L11 PtCu in R-3m, neutral Cu vacancy, 32-atom cell, Pt-rich
functional: GGA-PBE
defect formation enthalpy ΔH_f: 0.78 eV

ordered Mo0.25W0.75O3 in Im-3m
functional: GGA-PBE
ρ: 6.232 g/cm³
average nearest-neighbor distance ⟨d_NN⟩: 1.911 Å
lattice parameter a: 7.648 Å
mean interatomic distance between tungsten and its 6 nearest neighbouring atoms: 1.913 Å
mean interatomic distance between molybdenum and its 6 nearest neighbouring atoms: 1.910 Å

VCr3B3C in Amm2, (010) surface, 4.4 Å film
functional: GGA-PBEsol
remark: doubtful
surface energy γ: 4.12 J/m^2

Mn2Sb in P4/nmm, (100) surface, 3.9 Å film
functional: GGA-PBEsol
remark: not the ground state
net magnetic moment μ: 2.31 μ_B/atom

orthorhombic GeS in Pnma, sheet, 3 layers
functional: vdW-DF-C09
hole effective mass (harmonic mean over directions): 0.310 m0

Cu3Au-type TiZn3
functional: GGA-PBEsol
density of states within about 0.2 eV of the Fermi energy: 0.774 states/eV per atom
mean magnitude of the group velocity on the Fermi surface: 3.590 10⁵ m/s

ordered Ta0.5Nb0.5P in Cm, neutral vacant niobium site (site 2 of 3), 36-atom cell
functional: LDA
calculated energy separation between the highest filled and lowest empty states: 0.000 eV

SnPtSe4 in C2/m, ultrathin sheet, 2 layers
functional: PBE+D3(BJ)
average nearest-neighbor distance ⟨d_NN⟩: 2.560 Å
thickness between the outermost atoms: 8.540 Å
average layer spacing d_avg: 5.500 Å

O3-sodium cobalt oxide in R-3m, neutral vacant sodium site, 28-atom cell
functional: GGA-PBE
net spin magnetisation per cell: 0.999 Bohr magnetons
maximum site-projected spin moment: 0.129 Bohr magnetons

CuAuSn, slab cut parallel to the (001) plane, about 13 Å thick, with Sb for the outermost Sn
functional: GGA-PBEsol
electron work function: 4.73 eV

cubic aluminum antimonide (110) surface, 11.0 Å film
functional: SCAN
calculated smallest valence-to-conduction band gap at the same k-point: 1.403 eV
expt.: bulk AlSb (F-43m): smallest direct gap 2.3 eV

Cd6Se5Te in P3m1, Ga substituting for Cd (site 3 of 6), 1 in 18
functional: GGA-PBEsol
remark: doubtful: the moment doesn't fit the electron count, so bands are partly filled on this k-mesh
net spin magnetisation per cell: 0.556 Bohr magnetons
maximum site-projected spin moment: 0.113 Bohr magnetons